OFR2 gives Si replacing C (site 1 of 2) in NaLaC₂O₆ in Pmc2₁, orthorhombic (1/8 substitution) a calculated widest gap near the Fermi level of 4.210 eV and a calculated gap between filled and empty levels of 4.210 eV.
r2SCAN0 gives the neutral H interstitial in Cs₅F₄Cl in C2/m, monoclinic (30-atom supercell) (remark: doubtful: the cell's symmetry or starting geometry may have kept it from a lower structure) a calculated widest gap near the Fermi level of 5.938 eV.
DSH gives neutral antisite Li on the Si sublattice in Li₂BaSiTe₄ in I4̄2m, tetragonal (32-atom supercell) a calculated widest gap near the Fermi level of 1.340 eV, a calculated gap between filled and empty levels of 0.000 eV, a net spin moment of the cell of 3 μB and a largest spin moment on one atom of 0.339 μB.
r2SCAN+D3(BJ) gives Sb replacing Te (next to 4 Cd) in Mg₃Cd₃Se₄Te₂ in P3m1, trigonal (1/8 substitution) (remark: doubtful: the moment doesn't fit the electron count, so bands are partly filled on this k-mesh) a calculated widest gap near the Fermi level of 0.586 eV and a calculated gap between filled and empty levels of 0.000 eV.
HSE predicts that Nb replacing Ti in TiSiO₄ in F4̄3m, cubic (1/4 substitution) has a calculated widest gap near the Fermi level of 5.255 eV, a calculated gap between filled and empty levels of 0.000 eV, a net spin moment of the cell of 1 μB and a largest spin moment on one atom of 0.662 μB.
HISS predicts that LaYSc₂O₆ in Pmn2₁, orthorhombic has a calculated widest gap near the Fermi level of 7.061 eV and a calculated gap between filled and empty levels of 7.061 eV.
HSE06+D3(BJ) gives S substituting for I in AuI in Cmcm (1 in 16) a calculated widest gap near the Fermi level of 2.108 eV and a calculated gap between filled and empty levels of 0.000 eV.
HSE predicts that Si replacing Ru in Ba₂LaRuO₆ in P1̄, triclinic (1/4 substitution) (remark: not the ground state) has a calculated widest gap near the Fermi level of 1.114 eV, a net spin moment of the cell of 8 μB and a largest spin moment on one atom of 1.857 μB.
vdW-DF2 gives Zn substituting for S in GaS in R-3m (1 in 14) (remark: doubtful) a calculated widest gap near the Fermi level of 0.271 eV. When GaS (3-layer polytype, R-3m) is measured, the band gap is 2.55 eV (film, room-temperature photoluminescence).
HSE predicts that Sn replacing Al (site 1 of 2) in Ga₂AlAs₃ in R3, rhombohedral (1/8 substitution) has a calculated widest gap near the Fermi level of 1.344 eV and a calculated gap between filled and empty levels of 0.000 eV.
r²SCAN predicts that NaBi₂TaO₆ in R3, rhombohedral has a calculated widest gap near the Fermi level of 3.594 eV and a calculated gap between filled and empty levels of 3.594 eV.
HSE03 predicts that a neutral O monovacancy in FeAs₂O in Pmc2₁, orthorhombic (32-atom supercell) has a calculated widest gap near the Fermi level of 0.894 eV, a calculated gap between filled and empty levels of 0.894 eV, a net spin moment of the cell of 0.000 μB and a largest spin moment on one atom of 3.416 μB.
HSE predicts that a neutral Sr monovacancy (next to 1 S and 5 Se) in ordered SrS₀.₂₅Se₀.₇₅ in P2/c, monoclinic (32-atom supercell) (remark: doubtful: the moment doesn't fit the electron count, so bands are partly filled on this k-mesh) has a calculated widest gap near the Fermi level of 2.952 eV, a calculated gap between filled and empty levels of 0.000 eV, a net spin moment of the cell of 0.500 μB and a largest spin moment on one atom of 0.281 μB.
revM06 predicts that NaLiZnO₂ in C2/m, monoclinic has a calculated widest gap near the Fermi level of 5.280 eV and a calculated gap between filled and empty levels of 5.280 eV.
HSE gives Gd replacing Ag in chalcopyrite AgAlTe₂ (1/10 substitution) (remark: doubtful: the k-mesh, or the interpolation on it, may be too coarse) a calculated widest gap near the Fermi level of 1.641 eV, a net spin moment of the cell of 7 μB and a largest spin moment on one atom of 7.171 μB. Measurements on undoped AgAlTe2 (I-42d) find a band gap of 2.27 eV.
HSE gives a neutral Sr monovacancy in SrPb₃Te₄ in Cmmm, orthorhombic (32-atom supercell) a calculated widest gap near the Fermi level of 1.356 eV and a calculated gap between filled and empty levels of 0.000 eV.